## B2PAs [R3m], +1.2% biaxial strain in the (10-10) plane
GFN1-xTB (tight binding) results
electron effective mass: 0.41 m_e

## FeIr4In3 [P4/mmm]
DFT-PBEsol results
density of states within about 0.2 eV of the Fermi level: 0.476 states/eV per atom
spin polarisation near the Fermi level: -18.88 %
largest spin moment on one atom: 3.147 μB
orbital moment of the most magnetic element: 0.122 μB

## rock-salt gallium telluride [Fm-3m], +0.5% uniaxial strain parallel to [110]
DFT-r2SCAN results
volume: 25.2 Å³/atom
measured: unstrained GaTe (C2/m): volume = 29.94 Å³/atom (diffraction)

## Y2Ni6AlTl3 [C2/m], under biaxial strain of +2% in the (100) plane
MS0 results
density of states within about 0.4 eV of the Fermi level: 0.822 states/eV per atom

## HfZrAg [Immm]
DFT-PBEsol results
formation energy: -0.13 eV/atom

## Mo2Ru [I4/mmm]
DFT-r2SCAN results
density of states within about 0.2 eV of the Fermi level: 1.123 states/eV per atom
mean Fermi velocity: 4.480 10⁵ m/s

## C8H7SbSe2 [P2_1]
r²SCAN+rVV10 results
electron effective mass: 0.61 m_e

## C14H14Cl2N2OZn [P-1], at 1 GPa
r²SCAN+D3(BJ) results
remark: doubtful
electron effective mass: 6.13 m_e

## FeCo3Pd3 [Imm2], at a pressure of 8 GPa
DFT-PBEsol results
longest distance from Co to its first shell of neighbours: 2.837 Å
change in volume: -3.430 %

## Cu2CdGeTe4 [P1]
AM05 results
density of states within about 0.4 eV of the Fermi level: 0.353 states/eV per atom

## SrAg2Sn3 [P6/mmm], with the lattice vectors of SrAg2Al3
PBEsol+D3(BJ) results
density of states within about 0.2 eV of the Fermi level: 0.323 states/eV per atom

## double perovskite strontium yttrium tantalate, at a pressure of 8 GPa
CHGNet 0.3.0 (machine-learned potential) results
volume: 13.7 Å³/atom
measured: Sr2YTaO6 (P21/c) at ambient pressure: volume = 14.04 Å³/atom (293 K, diffraction)

## Ru2Co2Ag [I4mm], with the lattice vectors of Ru2Co2Cu
DFT-r2SCAN results
density of states within about 0.2 eV of the Fermi level: 0.914 states/eV per atom
spin polarisation near the Fermi level: -20.49 %
largest spin moment on one atom: 1.762 μB

## Ba4Bi2S [I4/mmm]
DFT-PBEsol results
remark: doubtful: two programs disagree under PBEsol
electron effective mass: 0.09 m_e

## FeCoPd2 [Pmmm]
DFT-PBEsol results
magnetic moment: 1.37 μB/atom

## PTeF3 [Pmn2_1], at a pressure of 8 GPa
rev-vdW-DF2 results
hole mass (harmonic mean over directions): 0.744 m_e